Simulation summary

Calculations on O₄SiSn [#82] (under uniaxial strain of -2.4% in the [001] direction) with PET-OMat-S (machine-learned potential) yield a mean atomic volume of 18 Å3/atom. With Tersoff (force field), we obtain for Ge₅Si [#156] (under biaxial strain of +1.5% in the (11-20) plane) a mean atomic volume of 23 Å3/atom. Calculations on omega-phase titanium (under uniaxial strain of +0.5% in the [1-100] direction) with r²SCAN yield a mean atomic volume of 17 Å3/atom. In experiments on unstrained Ti (P63/mmc), the volume is 17.64 Å³/atom (diffraction). Calculations on BeCdSeTe [#25] with PET-OMAD-S (machine-learned potential) yield a mean atomic volume of 25 Å3/atom. Calculations on S₃SeZn₄ [#215] with Stillinger-Weber (force field) yield a mean atomic volume of 21 Å3/atom. Calculations on trinickel silicide [#221] with r²SCAN yield a mean atomic volume of 10 Å3/atom. With GGA-PBE, we obtain for MoTi [#65] a mean atomic volume of 16 Å3/atom. With Stillinger-Weber (force field), we obtain for gallium mononitride (under biaxial strain of +1.5% in the (0001) plane) a mean atomic volume of 12 Å3/atom. Experimentally, unstrained GaN (P63mc) has a volume of 11.52 Å³/atom (diffraction). With PET-MAD-S 1.6 (machine-learned potential), we obtain for beta-MoB [Cmcm] a mean atomic volume of 10 Å3/atom. Experiment gives MoB (I41/amd) a volume of 10.23 Å³/atom (diffraction). With GFN1-xTB (tight binding), we obtain for GaAlP2 [P-4m2] a mean atomic volume of 22 Å3/atom. Calculations on cubic columbium carbide (under biaxial strain of +3% in the (001) plane) with GGA-PBE yield a mean atomic volume of 12 Å3/atom. Experimentally, unstrained NbC (Fm-3m) has a volume of 11.16 Å³/atom (diffraction). With GGA-PBEsol, we obtain for CaPb2Bi2 [P-3m1] a mean atomic volume of 35 Å3/atom.